First-principles data

HSE gives ordered Mg₀.₄Cd₀.₂Zn₀.₄S [I4̄m2] a computed E_gap of 3.38 eV. r2SCAN+rVV10 predicts that Er₄GeSe₃ [I4/mmm] (remark: 4f levels left out) has a computed E_gap of 0.00 eV. HSE gives ScInTe₃ [R3m] a computed E_gap of 1.12 eV. r²SCAN predicts that Sc6Al2N [Fm-3m] has a computed E_gap of 0.00 eV. DD-r2SCANH with spin-orbit coupling gives RbAgO₂ [Cmcm] a computed E_gap of 3.84 eV. HSE predicts that Rb₃K₃Se₂S₄ [P6̄2m] has a computed E_gap of 2.01 eV. HSE predicts that AgZn2InTe4 [I-4] has a computed E_gap of 1.33 eV. r2SCAN+rVV10 predicts that HgGeSb₂ [I4̄2d] has a computed E_gap of 0.00 eV. HSE gives BaYF₅ [C2/c] a computed E_gap of 9.59 eV. DD-r2SCANH with spin-orbit coupling predicts that zinc blende ZnS [F4̄3m] has a computed E_gap of 3.82 eV. Experiment gives it a band gap of 3.6 eV (sphalerite, at Γ). HSE predicts that beta-nickel oxalate has a computed E_gap of 5.17 eV. HSE predicts that TlAg₃Ga₂₀S₃₂ [C2] (spin polarisation off) has a computed E_gap of 2.03 eV. r²SCAN gives lithium gallium selenide [Pna2₁] a computed E_gap of 2.69 eV. In experiments on it, the band gap is 3.66 eV (at 80 K, from the optical absorption edge, on a single crystal). r²SCAN gives Sc₆CoRu₅ [Immm] a computed E_gap of 0.00 eV. an optimally tuned hybrid with spin-orbit coupling gives Li₂HfSe₂S [Immm] a computed E_gap of 1.80 eV. G0W0 with spin-orbit coupling predicts that 2H-tungsten diselenide has a computed E_gap of 1.39 eV. Experimentally, WSe2 (P63/mmc) has a band gap of 1.2 eV (2H). r²SCAN gives PdAl4Si [R-3m] a computed E_gap of 0.00 eV. r2SCAN+rVV10 predicts that ordered MgTe₀.₇₅Se₀.₂₅ [P4̄m2] has a computed E_gap of 2.76 eV. DD-r2SCANH with spin-orbit coupling predicts that CdAlPSe [R3m] has a computed E_gap of 2.62 eV. r2SCAN+rVV10 gives ZnIn2GeN4 [Pmn21] a computed E_gap of 0.92 eV. GW (G0W0@r2SCAN) gives Mg2Si5N8 [Cc] (start: r²SCAN) a computed E_gap of 5.43 eV. HSE gives Bi₁₅Mg₃₂SbO₇₂ [P3] a computed E_gap of 2.90 eV. r²SCAN predicts that Y₂ZrO₅ [C2/c] has a computed E_gap of 3.86 eV. DD-RSH-CAM with spin-orbit coupling gives ordered Cd₀.₂₅Zn₀.₇₅Se [P4̄3m] a computed E_gap of 2.56 eV. In the lab, Cd0.25Zn0.75Se (alloy, F-43m) shows a band gap of 2.46 eV (film, 15 K, photoluminescence).